First-principles data

Mo3 W1 (space group Fm-3m, No. 225) by LAK -> volume per atom 16 Å³/atom
hcp elemental lead (space group P6<sub>3</sub>/mmc, No. 194) by r2SCAN -> volume per atom 31 Å³/atom [experiment: volume 29.31 Å³/atom (diffraction)]